Simulation summary

DFT (r2SCAN) run on RbK2Cu3P2 [R-3m] finished: energy of formation = -0.42 eV/atom
r2SCAN+D3(BJ) run on HfSnS4 [C2/m], -1.5% biaxial strain in the (100) plane finished: energy relative to the unstrained cell = 5.539 meV/atom, mean in-plane stress, positive in tension = -2.566 GPa
DFT (r2SCAN) run on tin telluride [P6_3/mmc], on the lattice of PbTe finished: density of states within about 0.2 eV of the Fermi level = 0.115 states/eV per atom, shear modulus (Hill average) = 19.45 GPa, Young's modulus (Hill average) = 48.18 GPa, elastic constant C11 = 45.86 GPa, elastic constant C12 = 16.47 GPa, elastic constant C13 = 23.56 GPa; vs measured: unstrained SnTe (Fm-3m): shear modulus 20.8 GPa (isotropic average of measured elastic constants), Young's modulus 51.2 GPa (ultrasonic pulse echo)
mBEEF run on Ti4CoNi3Si4 [Pm], -1.5% uniaxial strain along [010] finished: density of states within about 0.4 eV of the Fermi level = 0.584 states/eV per atom
r2SCAN+rVV10 run on RhTeBr [P3m1] finished: lattice constant a = 3.740 Å, lattice constant c = 6.242 Å, density = 6.816 g/cm³, mean distance to the nearest neighbour = 2.604 Å
BEEF-vdW run on MnFe2PdNi2 [Pmmm], at 4.5 GPa finished: density of states within about 0.4 eV of the Fermi level = 0.938 states/eV per atom, largest spin moment on one atom = 2.911 μB
DFT (PBEsol) run on Sc4ZrAg5 [P4/mmm] (remark: without LO-TO splitting) finished: top optical phonon = 218 cm-1
revTPSS run on RuSb [Pnma], +0.8% biaxial strain in the (010) plane finished: density of states within about 0.2 eV of the Fermi level = 0.914 states/eV per atom
HSE12s run on Ge2SeTe, two-dimensional structure, -1.5% uniaxial strain along a shortest lattice vector (remark: doubtful) finished: electron affinity = 3.40 eV
DFT (PBEsol) run on Sr3AlO4F [I4/mcm] finished: mean electron mass = 0.39 m_e
DFT (PBEsol) run on Sc6TiV3Ag2 [I4mm] (remark: not the ground state; doubtful) finished: energy of formation = 0.10 eV/atom
rMS-RPBEl run on TaWCo3Ni3 [Amm2] (remark: doubtful: it includes the strain energy of another functional's geometry) finished: energy of formation = -0.17 eV/atom
DFT (r2SCAN) run on Pt2Pd3Cu [P4/mmm], +1.6% uniaxial strain along [100] finished: density of states within about 0.2 eV of the Fermi level = 1.413 states/eV per atom, energy relative to the unstrained cell = 1.693 meV/atom, uniaxial stress, positive in tension = 2.351 GPa
DFT (PBEsol) run on HfTi2VO8 [C222], +1.6% biaxial strain in the (100) plane finished: computed band gap = 0.00 eV
DFT (r2SCAN) run on Fe2InSi [P4/mmm], spins alternating (110) planes finished: density of states within about 0.4 eV of the Fermi level = 0.916 states/eV per atom, largest spin moment on one atom = 2.090 μB, energy relative to the ferromagnetic start = 48.54 meV per Fe atom
hybrid DFT (HSE06) run on TaIr3 [I4/mmm] finished: bulk modulus = 359 GPa
DFT (LDA) run on body-centered cubic vanadium finished: volume = 12.6 Å³/atom; vs measured: volume 13.94 Å³/atom (diffraction)
DFT (PBEsol) run on Ti3Ir2NiGa2Al [Amm2] finished: density of states within about 0.2 eV of the Fermi level = 0.369 states/eV per atom
DFT (PBEsol) run on Au2GaSn2 [Cmc21], +2.4% uniaxial strain along [010], other dimensions held finished: density of states within about 0.2 eV of the Fermi level = 0.258 states/eV per atom, energy relative to the unstrained cell = 4.632 meV/atom, uniaxial stress, positive in tension = 2.509 GPa
DFT (r2SCAN) run on SrPd2AsP3 [Imm2] finished: lattice constant a = 5.687 Å, lattice constant b = 7.012 Å, lattice constant c = 7.121 Å, density = 5.477 g/cm³, mean distance to the nearest neighbour = 2.407 Å, shortest distance from As to its first shell of neighbours = 2.290 Å
DFT (r2SCAN) run on antiperovskite Ba3SnO [Pm-3m], -1.5% biaxial strain in the (001) plane finished: density = 5.669 g/cm³, mean distance to the nearest neighbour = 2.929 Å, shortest distance from O to its first shell of neighbours = 2.692 Å, longest distance from O to its first shell of neighbours = 2.762 Å, strain normal to the (001) plane = 1.031 %
r2SCAN+D3(BJ) run on downeyite (selenium dioxide), at 4.5 GPa finished: median energy of the optical transitions = 7.302 eV
HISS+SOC run on LuGaSn2 [P4/nmm] finished: density of states within about 0.2 eV of the Fermi level = 0.284 states/eV per atom
DFT (r2SCAN) run on Ni7Sn [Fm-3m] finished: net moment = 0.46 μB/atom
DFT (r2SCAN) run on PtSeO4 [Cmcm], at 2.5 GPa finished: mean electron mass = 0.50 m_e
DFT (PBEsol) run on HfFePtSi2 [I-4m2] (remark: without LO-TO splitting) finished: top optical phonon = 566 cm-1
DFT (PBEsol) run on Co7Pt [Fm-3m], +2% biaxial strain in the (001) plane (remark: doubtful) finished: energy relative to the unstrained cell = 7.757 meV/atom
DFT (PBEsol) run on CuCo4 [I4/m] finished: largest spin moment on one atom = 1.581 μB
hybrid DFT (HSE06) run on beta-CuCNS [R3m], -0.8% uniaxial strain along [11-20] finished: mean transverse strain = 0.097 %
PET-MAD-S 1.6 (machine-learned potential) run on MoTiCSi [R3m] finished: lowest optical phonon at the zone centre (negative if imaginary) = 186.2 cm⁻¹
PET-OMat-S (machine-learned potential) run on Fe5Mn6Ge [Immm] finished: lowest optical phonon at the zone centre (negative if imaginary) = 111.2 cm⁻¹
hybrid DFT (HSE06) run on CdPb4S5 [I4/mmm], -2% uniaxial strain along [100] finished: volume = 25.5 Å³/atom